We ran r2SCAN meta-GGA on Mg2Zn3CdSe2Te4 (space group C2) and found that its density is 4.892 g/cm³, its mean distance to the nearest neighbour is 2.610 Å, its lattice constant a is 6.157 Å, its lattice constant b is 18.36 Å, its lattice constant c is 6.158 Å and its β of the conventional cell is 90.36 °.

We ran DFT (PBEsol) on SrLaIr4 (space group F-43m) and found that its density is 14.82 g/cm³, its mean distance to the nearest neighbour is 2.856 Å, its lattice constant a is 7.641 Å and its mean distance from the La site to its 16 nearest neighbours is 3.203 Å.

We ran DFT (PBEsol) on Eu2BiSb2 (space group Immm) and found that its density is 8.430 g/cm³, its mean distance to the nearest neighbour is 3.186 Å, its lattice constant a is 4.412 Å, its lattice constant b is 7.669 Å, its lattice constant c is 8.808 Å and its mean distance from the Eu site to its 8 nearest neighbours is 3.326 Å.

When CrB-type YCo is calculated with r2SCAN meta-GGA, the density is 6.106 g/cm³, the mean distance to the nearest neighbour is 2.529 Å, the lattice constant a is 4.127 Å, the lattice constant b is 10.09 Å, the lattice constant c is 3.862 Å and the mean distance from the Co site to its 9 nearest neighbours is 2.788 Å. In the lab, it shows a = 4.106, b = 10.358, c = 3.906 Å (single-crystal and powder diffraction, on the paper's own axes).